HSE06 predicts that a V_N× center in TaMo2N3 [P-31m] (simulation box of 36 atoms) (remark: doubtful: the average over energy may be far from the value at the Fermi level itself, and can even change the other way) has a density of states within about 0.4 eV of the Fermi level of 0.322 states/eV per atom.
PBEsol gives Cd substituting for Ta (6-fold site) in Ta3B2 [P4/mbm] (1 in 24) a density of states within about 0.4 eV of the Fermi level of 0.322 states/eV per atom.
MVS predicts that Bi substituting for Pt in CuPtF6 [R-3] (1 in 4) (remark: doubtful: the run may have ended in a false, metastable or unconverged electronic or spin state) has a density of states within about 0.4 eV of the Fermi level of 0.295 states/eV per atom, a spin polarisation near the Fermi level of -70.32 %, a net spin moment of the cell of 4.904 μB and a largest spin moment on one atom of 0.893 μB.
r2SCAN gives a neutral Co vacancy (next to 5 Co, 4 Mn and 3 Ni) in Mn2Fe3Co4Ni3 [Cm] (36-atom cell) a density of states within about 0.4 eV of the Fermi level of 0.776 states/eV per atom, a spin polarisation near the Fermi level of -53.25 %, a net spin moment of the cell of 69.76 μB and a largest spin moment on one atom of 3.307 μB.
PBEsol predicts that an As_Co center in alpha′-CoFe (1/16 substitution) has a density of states within about 0.4 eV of the Fermi level of 0.882 states/eV per atom, a spin polarisation near the Fermi level of -57.38 %, a net spin moment of the cell of 66.9 μB and a largest spin moment on one atom of 2.674 μB.
GAM gives fcc cobalt metal a density of states within about 0.4 eV of the Fermi level of 1.143 states/eV per atom, a spin polarisation near the Fermi level of -78.24 % and a largest spin moment on one atom of 1.830 μB. Measurements on Co (cubic close-packed (fcc), nanocrystalline, Fm-3m) find an ordered moment of 1.8 μB (film, 21.6 nm, for Co, 300 K, SQUID magnetometry).
vdW-DF3-opt2 predicts that LaCuPdSb2 [P4/nmm] has a density of states within about 0.4 eV of the Fermi level of 0.412 states/eV per atom.
vdW-DF-cx predicts that a neutral Ga vacancy (site 2 of 3) in YCu6Ga6 [C2/m] (26-atom cell) has a density of states within about 0.4 eV of the Fermi level of 0.333 states/eV per atom.
r2SCAN+rVV10 gives ditin trisulfide [C2/m] a density of states within about 0.4 eV of the Fermi level of 0.290 states/eV per atom.
r2SCAN gives Zr4MnRh3 [P4/mmm] a density of states within about 0.4 eV of the Fermi level of 0.692 states/eV per atom.
PBEsol predicts that a Bi_In center in Ba4In2O [I4_1/amd] (1/8 substitution) has a density of states within about 0.4 eV of the Fermi level of 0.458 states/eV per atom.
HISS gives a Mn_Ti center in TiCoSi [P-62m] (11.1% Mn-doped) a density of states within about 0.4 eV of the Fermi level of 0.255 states/eV per atom, a spin polarisation near the Fermi level of -2.97 %, a net spin moment of the cell of 14.16 μB and a largest spin moment on one atom of 4.148 μB.
LDA predicts that a neutral Fe vacancy in UFe3B2 [P6/mmm] (36-atom cell) has a density of states within about 0.4 eV of the Fermi level of 0.893 states/eV per atom.
r2SCAN-L predicts that a Sb_Al center in H-phase Ti2AlC (1/8 substitution) has a density of states within about 0.4 eV of the Fermi level of 0.388 states/eV per atom.
HSE06 gives YScSe2 [P4/mmm] a density of states within about 0.4 eV of the Fermi level of 0.510 states/eV per atom.
PBEsol gives a V_Cs× center (3-fold site) in Cs2AuCdO [P-1] (simulation box of 30 atoms) a density of states within about 0.4 eV of the Fermi level of 0.157 states/eV per atom.